Computed values

When Sr2Si3Al (P-6m2, hexagonal) is calculated with HISS, the atomic volume is 23.6 Å³/atom.

We ran GGA-PBEsol on Sc2CuAgSn2S6 (Cm, monoclinic) (+2% uniaxial strain along [100]) and found that its atomic volume is 20.7 Å³/atom.

When the yttrium gold germanide YAu2Ge2 (I4/mmm, tetragonal) is calculated with HSE, the atomic volume is 19.7 Å³/atom.

When the rubidium zirconium bromide Rb2ZrBr6 (I4/m, tetragonal) is calculated with LDA, the atomic volume is 30.6 Å³/atom.

When Hf2GeN (P63/mmc, hexagonal) (+2.4% biaxial strain in the (0001) plane) is calculated with SevenNet-l3i5 (machine-learned potential), the atomic volume is 15.5 Å³/atom.

When Ag2HgGeSSe3 (Cm, monoclinic) (+1% biaxial strain in the (001) plane) is calculated with r²SCAN, the atomic volume is 25.7 Å³/atom.

When the palladium tin telluride PdSnTe2 (R-3m, rhombohedral) is calculated with PET-OMAD-S (machine-learned potential), the atomic volume is 24.9 Å³/atom.

We ran GGA-PBEsol on the hafnium zirconium carbide HfZr2C3 (P3m1, trigonal) (+1.6% biaxial strain in the (0001) plane) and found that its atomic volume is 16.1 Å³/atom.

We ran r²SCAN on bromellite (BeO) (+3.6% uniaxial strain along [1-100]) and found that its atomic volume is 7.0 Å³/atom. When unstrained BeO (P63mc) is measured, the volume is 6.90 Å³/atom (diffraction).

When the Sc-Ir-Pt compound Sc3IrPt2 (C2/m, monoclinic) is calculated with HISS, the atomic volume is 17.3 Å³/atom.

When the barium gold aluminum germanide BaAuAlGe2 (I4mm, tetragonal) is calculated with r2SCAN+SOC, the atomic volume is 22.6 Å³/atom.

When YInS3 (Pnma) is calculated with r2SCAN+SOC, the atomic volume is 22.1 Å³/atom.

When the sodium gold telluride NaAuTe (F-43m, cubic) is calculated with GGA-PBEsol, the atomic volume is 25.2 Å³/atom. In experiments on NaAuTe (P63/mmc), the volume is 25.54 Å³/atom (diffraction).

When the titanium indium carbide Ti6In2C (P4/mmm, tetragonal) is calculated with r²SCAN, the atomic volume is 16.4 Å³/atom.

We ran LDA on MgCN2 (C2/m, monoclinic) and found that its atomic volume is 10.4 Å³/atom.

We ran rVV10 on As4SeS3Br4 (Cm, monoclinic) and found that its atomic volume is 26.3 Å³/atom.